Cs₂AuSbCl₆ [P4/mmm], at a pressure of 1 GPa / DFT-PBEsol (remark: doubtful) / density of states at the Fermi energy: 0.170 states/eV per atom
fcc Rh / DFT-PBE / density of states at the Fermi energy: 1.228 states/eV per atom / average Fermi velocity: 6.430 10⁵ m/s / GH: 150.8 GPa / Hill-averaged Young's modulus: 377.1 GPa / elastic stiffness constant C11: 402.9 GPa / elastic stiffness constant C12: 176.0 GPa [lab value: shear modulus = 154.2 GPa, Young's modulus = 379 GPa (fcc, 293 K), C11 = 412.6 GPa (single crystal, 300 K), C12 = 194 GPa (single crystal)]
NbN [P6₃mc] / AM05 / density of states at the Fermi energy: 0.286 states/eV per atom / average Fermi velocity: 3.202 10⁵ m/s / relative total energy (P63/mmc phase taken as zero): 425.8 meV/atom
Fe₃Co₂Ni₂ [Cm], +1.5% biaxial strain parallel to (010) / DFT-PBEsol / density of states at the Fermi energy: 1.100 states/eV per atom / spin polarisation near the Fermi level: -68.60 % / largest local spin magnetic moment μ_spin: 2.618 μ_B / strain-induced change in total energy: 5.927 meV/atom / average in-plane stress (tensile positive): 5.477 GPa